| Formula | Space group | Case | expt. | Functional | Remark | Result |
|---|---|---|---|---|---|---|
| carbon dioxide (CO2) | P6222, No. 180 | at 12 GPa | - | GW (G0W0@PBE) | - | calculated lowest direct bandgap 9.595 eV |
| ordered Zn0.25Cd0.75Se | I-42m, No. 121 | ε_[110] = -0.8%, uniaxial | - | PBE+D3(BJ) | without LO-TO splitting | highest Γ-point phonon frequency 196 cm^-1 |
| TiGeSi | C2/c, No. 15 | +1.6% (001) biaxial strain, out-of-plane dimension fixed | - | GGA-PBEsol | - | mean nearest-neighbour distance 2.577 Å; minimum first-shell distance around Si 2.572 Å; longest Si–neighbour distance in the first coordination sphere 2.868 Å |
| KCuH2O2 | C2, No. 5 | - | - | PBEsol+D3(BJ) | doubtful | directional harmonic mean hole mass ⟨1/mh*⟩⁻¹ 6.957 m0 |
| GdPtIn4 | Pmma, No. 51 | - | - | PBE+U | - | a 8.285 Å; length of lattice vector b 4.472 Å; unit cell dimension c 7.774 Å |
| CrSi2 | P6422 | - | formation enthalpy -23.1 kcal/mol (298 K) | GGA-PBEsol | - | enthalpy of formation -0.47 eV per atom |
| disodium metasilicate (Na2SiO3) | Cmc21, No. 36 | +2.4% isotropic strain within the (010) plane | - | revPBE | doubtful | directional harmonic mean hole mass ⟨1/mh*⟩⁻¹ 3.387 m0 |
| CrAsSe4 | - | nanosheet, biaxial strain ε∥ = -3% | - | DFT-LDA | - | net magnetization 0.30 μB/atom |
| ordered AuBr0.5I0.5 | Amm2, No. 38 | -2% isotropic strain within the (010) plane | - | PBE+D3(BJ) | doubtful | energy difference ΔE with respect to the unstrained lattice 9.501 meV/atom |
| chalcopyrite ZnGeAs2 | I-42d | -1.5% biaxial strain in the (110) plane | unstrained ZnGeAs2 (I-42d): a = 5.67, c = 11.15 Å, density 5.26 g/cm³ (298 K, pycnometry) | GGA-PBEsol | - | a 5.648 Å; unit cell dimension c 11.03 Å; density ρ 5.439 g/cc; mean nearest-neighbour distance 2.416 Å; minimum first-shell distance around As 2.414 Å; longest As–neighbour distance in the first coordination sphere 2.438 Å |
| hafnium dioxide (HfO2) | Pca21, No. 29 | - | HfO2 (phase not stated): density 10.1 g/cm³ | GGA-PBEsol | - | density ρ 10.70 g/cc; mean nearest-neighbour distance 2.054 Å; a 5.205 Å; length of lattice vector b 4.998 Å; unit cell dimension c 5.021 Å; mean distance d_avg of the 7 nearest atoms from the Hf site 2.133 Å |
| ScAlO3 | R3c | - | - | HSEsol | - | calculated band gap 6.56 eV |
| HgNiO2 | R-3m, No. 166 | lattice parameters set to CdNiO2 values | - | GGA-PBEsol | - | net magnetization 0.00 μB/atom |
| niobium stannide (Nb3Sn) | Pm-3m, No. 221 | - | Nb3Sn (Pm-3n): volume 18.42 Å³/atom (diffraction) | GGA-PBE | - | cell volume per atom 19.1 Å³ per atom |
| PtSb | P63/mmc, No. 194 | lattice parameters set to PtBi values | - | r2SCAN meta-GGA | - | average DOS within approximately ±0.2 eV of the Fermi level 0.467 states/eV per atom; mean Fermi velocity ⟨vF⟩ 8.063 10⁵ m/s |
| NaLiTa2O6 | R3 | - | - | DFT-LDA | - | directional harmonic mean hole mass ⟨1/mh*⟩⁻¹ 2.622 m0 |
| NiPtCu | P3m1, No. 156 | - | - | GGA-PBE | - | enthalpy of formation -0.01 eV per atom |
| RuNiSi4 | R-3m, No. 166 | at 5 GPa | - | r2SCAN meta-GGA | - | average DOS within approximately ±0.2 eV of the Fermi level 0.304 states/eV per atom |
| FeCoPtNi | Pmmm, No. 47 | ε_[001] = -1.6%, uniaxial | - | EAM (force field) | - | energy difference ΔE with respect to the unstrained lattice 0.619 meV/atom; tension-positive uniaxial stress -0.981 GPa |
| GST-124 (GeSb2Te4) | I-4m2, No. 119 | - | - | PET-MAD-S 1.6 (machine-learned potential) | - | cell volume per atom 31.8 Å³ per atom |
| ordered Mg0.5Zn0.5O | P3m1, No. 156 | ordered, space group P3m1, 12% unlike pairs | - | GGA-PBE | - | cell volume per atom 12.3 Å³ per atom |
| ordered Sn0.625Ge0.375 | P-43m, No. 215 | +2.4% isotropic strain within the (001) plane | - | DFT-LDA | - | cell volume per atom 29.8 Å³ per atom |
| Cs2MnP2O7 | Cc, No. 9 | - | - | PBE+U | - | maximum site-projected spin moment 4.620 μ_B |
| AgCo2Ni | I4/mmm, No. 139 | - | - | GGA-PBE | - | net magnetization 1.00 μB/atom |
| tantalum(IV) selenide (TaSe2) | - | nanosheet, +1% in-plane uniaxial strain perpendicular to the shortest lattice vector | - | GGA-PBEsol | - | average DOS within approximately ±0.2 eV of the Fermi level 0.792 states/eV per atom; energy difference ΔE with respect to the unstrained lattice 0.849 meV/atom; uniaxial stress as force per unit width (positive for tension) 0.880 N/m |
| LuAlP2 | P3m1, No. 156 | - | - | GGA-PBEsol | without LO-TO splitting | highest Γ-point phonon frequency 400 cm^-1 |
| WVSe2Te2 | P-6m2, No. 187 | lattice parameters set to WMoSe2Te2 values | - | rev-vdW-DF2 | - | average DOS within approximately ±0.2 eV of the Fermi level 0.334 states/eV per atom; spin polarization around the Fermi energy -20.24 %; maximum site-projected spin moment 0.802 μ_B |
| SnGePb6 | Amm2 | - | - | MACE-MPA-0 (machine-learned potential) | doubtful: it relaxed to a cell whose proportions differ from the given one's by over 8% | enthalpy of formation 0.10 eV per atom |
| cubic PbTiO3 | Pm-3m | - | PbTiO3 (P4mm): Debye temperature 337 K (polycrystal, calorimetric, specific heat) | PET-MAD-S 1.6 (machine-learned potential) | - | polycrystalline P-wave velocity 6.071 km/s; polycrystalline transverse sound velocity 3.416 km/s; θD^el 491.8 K |
| WMoS2Te2 | Cm, No. 8 | -0.75% isotropic strain within the (100) plane | - | DFT-LDA | - | directional harmonic mean hole mass ⟨1/mh*⟩⁻¹ 1.924 m0; energy difference ΔE with respect to the unstrained lattice 1.554 meV/atom; mean in-plane normal stress in the tension-positive convention -1.512 GPa |
| B2PSb | P3m1, No. 156 | - | - | r2SCAN meta-GGA | - | cell volume per atom 14.8 Å³ per atom |
| Co3Au3PdZn | P4mm, No. 99 | - | - | AM05 | - | net magnetization 0.68 μB/atom |